Simulation summary

Ba3Ti2NbO9 [P-3m1] was studied in PBE, where its atomic volume equals 13.5 A^3/atom.
a Hf3ZrO8(010) slab [Cmmm] (d_slab = 6.9 Å) was studied in PBE, where its avg. NN distance r_NN equals 2.003 Å, its vertical distance between the film's topmost and bottommost nuclei equals 6.408 Å and its closest atom–atom distance equals 1.919 Å.
Within PBE, the Va_Ca (q = 0) defect in Cu2CaO3 [Pmmn] (24-atom supercell, elemental reference states) is found to have a ΔE_f of 6.83 eV.
a BiNbLi2O6(11-20) slab [R-3] (d_slab = 7.8 Å) was studied in PBE, where its E_vac − E_VBM equals 6.98 eV.
Within r2SCAN, As substituting for Si (site 4 of 6) in HfZrTi2Si8 [C2] (1 in 24) is found to have a cell length a of 3.607 Å, a b-axis length of 14.23 Å, a lattice parameter c of 7.224 Å, an average distance from the dopant site to its 8 nearest neighbors of 2.676 Å and a change in average atomic volume of 0.704 %.
an In2Sc3N5(100) slab [C2/m] (d_slab = 18.4 Å) was studied in r2SCAN, where its electron affinity (EA) equals 5.16 eV.
Within r2SCAN+D3(BJ), a sheet of MoW3S8 [R3m] (2 layers) (remark: doubtful) is found to have an electron affinity (EA) of 4.07 eV.
Within LAK, Pd6NiPtGe4Si4 [Cm] is found to have a density of states N(E) averaged over approximately E_F ± 0.4 eV of 0.249 states/eV per atom.
Within HSEsol, Li6O2ClBr [P4/mmm] is found to have a calculated width of the largest electronic gap close to E_F of 6.019 eV and a calculated highest occupied to lowest unoccupied eigenvalue gap of 6.019 eV.
Within PW91, AlInCdO4 [R3m] is found to have an electron effective mass m* of 0.21 mₑ.
Within MACE-MPA-0 (machine-learned potential), TaNb3As2P2 [Pmm2] is found to have a compression modulus of 201 GPa.
A two-dimensional (2D) nanosheet of Hg3AsSe3SI [P63mc] (3L) was studied in HSE06@PBE (remark: doubtful), where its electron affinity (EA) equals 3.73 eV.
Within PET-MAD-S 1.6+D3(BJ) (machine-learned potential), the Cl_S defect (site 1 of 3) in MoWS3Te [P3m1] (substitution level 1/12) is found to have a substitution energy E_sub of 0.87 eV.
Se substituting for S in a sheet of WS2 (1 in 24) was studied in PBEsol (remark: doubtful), where its electron affinity (EA) equals 3.86 eV.
Within PBE, a (010)-oriented film of PtTiSi2 (~11 Å thick, indexed on the ordered crystal's axes) is found to have a calculated energy band gap of 0.00 eV.
Within RPBE, Ni3Si [Pm-3m] is found to have a ⟨v_F⟩ of 1.656 10⁵ m/s.
Within PBE, TiZrSiGe [P21/m] is found to have a density of states N(E) averaged over approximately E_F ± 0.2 eV of 0.366 states/eV per atom.
MgZnO2 [Cm] was studied in PBEsol, where its atomic volume equals 11.8 A^3/atom.
Within r2SCAN, the S_P defect in In4N3P [P-43m] (substitution level 1/4) (remark: doubtful) is found to have a substitution energy E_sub of -1.36 eV.
Within r2SCAN+rVV10, a sheet of 3R-MoS2 [R3m] (2 layers) (remark: doubtful) is found to have an E_vac − E_VBM of 5.62 eV. In the lab, MoS2 (2H monolayer, P63/mmc) shows an ionisation energy of 6.02 eV (monolayer, UPS).
Within PET-OMAD-S (machine-learned potential), Mo4SOSe3Te3 [Pm] (remark: doubtful: it includes the strain energy of another functional's geometry) is found to have a Mo4S2Se3Te3–Mo4O2Se3Te3 mixing energy (Pm endmembers as reference) of 9.411 meV per atom.
Cl substituting for S in millerite (NiS) [R3m] (16.7% Cl) was studied in r2SCAN, where its density of states N(E) averaged over approximately E_F ± 0.4 eV equals 0.633 states/eV per atom.
Within PBEsol, Sn5K4Si7P12 [Pm] is found to have an orientationally averaged effective hole mass (harmonic average) of 3.144 mₑ.
Within PBEsol, Ga5P2As2Sb [Imm2] is found to have a cell length a of 4.004 Å, a b-axis length of 4.004 Å, a lattice parameter c of 28.28 Å, a ρ of 4.997 g/cc, an avg. NN distance r_NN of 2.433 Å and a closest atom–atom distance of 2.392 Å.
Within r2SCAN+D3(BJ)+SOC, the (010) surface of In3Sn [Cm] (5.5 Å film) is found to have an E_vac − E_F of 4.22 eV.
Within HSE06@PBE, a PbMgSeTe(11-20) slab [R3m] (d_slab = 6.4 Å) is found to have an electron affinity (EA) of 3.70 eV.
Within PBEsol, the Bi_Ge defect in Si2GeSn [P3m1] (substitution level 1/9) is found to have a cell length a of 4.072 Å, a lattice parameter c of 6.772 Å, an average distance from the dopant site to its 4 nearest neighbors of 2.771 Å and a change in average atomic volume of 1.751 %.
The Al_Si defect (site 2 of 2) in GeSi5N8 [I-4] (20% Al-doped) was studied in MS2, where its calculated width of the largest electronic gap close to E_F equals 3.279 eV and its calculated highest occupied to lowest unoccupied eigenvalue gap equals 0.000 eV.
AlB5O [C2/m] was studied in SCAN, where its orientationally averaged effective hole mass (harmonic average) equals 0.361 mₑ.
Within r2SCAN, a sheet of As [Cmce] (5 layers) is found to have a density of states N(E) averaged over approximately E_F ± 0.2 eV of 0.054 states/eV per atom.
Within PBEsol, a Cd4CsAs3(11-20) slab [R-3m] (d_slab = 4.5 Å) is found to have an electron affinity (EA) of 2.79 eV.
Within PBEsol, a Zr2Si(101) slab [I4/mcm] (d_slab = 8.2 Å) is found to have a γ_surf of 2.20 J/m^2.